Computed values

Compound, Symmetry, measured, Method, Remark, Bulk elastic modulus [GPa]
B3 BeTe, -, "bulk modulus 66.8 GPa (zinc blende (B3), powder, 300 K)", BEEF-vdW, -, 57
hexagonal B2Ta, -, "bulk modulus 336.3 GPa (AlB2-type hexagonal, powder, equation of state from high-pressure X-ray diffraction)", GGA-PBEsol, -, 320
β-AlNi, -, bulk modulus 166 GPa, "PET-MAD, Reuss's bound at 300 K, on a structure that the potential relaxed and DFT didn't", -, 135
scheelite CaO4W, -, "bulk modulus 77 GPa (scheelite, powder, high-pressure X-ray diffraction)", optB86b-vdW, -, 82
rhombohedral BiFeO3, "R3c, rhombohedral", "bulk modulus 100 GPa (powder, synchrotron XRD in a diamond anvil cell at room temperature)", "PBE, Reuss's bound, as under hydrostatic pressure", -, 89
chalcopyrite-type P2SiZn, -, bulk modulus 97.5 GPa (powder), HSEsol, -, 98
chalcopyrite ZnSnP2, I-42d, "bulk modulus 69.4 GPa (chalcopyrite, 298 K)", GGA-PBE, -, 65
inverse spinel In2MgS4, "Imma, orthorhombic", -, revPBE, -, 61
Mn3Al2Si3O12, Ia-3d, bulk modulus 174.2 GPa (spessartine), PBE0, -, 177
rhombohedral Bi2Te3, -, "bulk modulus 28.1 GPa (powder, equation-of-state fit below 3.2 GPa)", "HSEsol, Reuss's bound, as under hydrostatic pressure", -, 26
CaO5SiTi, "C2/c, monoclinic", "bulk modulus 131.4 GPa (titanite structure, A2/a, isothermal, high-pressure phase, fit to data above 3.6 GPa, K' fixed at 4, high-pressure X-ray diffraction)", HSE06+D3, -, 143
diopside (CaMgO6Si2), -, "bulk modulus 112.93 GPa (diopside, single crystal, 298 K, adiabatic, Hill average from single-crystal constants, Brillouin scattering)", r2SCAN meta-GGA, -, 116
Cl5KPb2, "P21/c, monoclinic", -, GGA-PBE, it relaxed far from the starting structure, 16
face-centered cubic Pt, -, bulk modulus 278 GPa (compressibility), PBE+D3, -, 277
filled skutterudite CeFe4P12, "Im-3, cubic", "bulk modulus 162 GPa (filled skutterudite, high-pressure X-ray diffraction)", OFR2, -, 166
α-quartz-type GaAsO4, P3121, -, "r²SCAN+rVV10, Reuss's bound, as under hydrostatic pressure", -, 39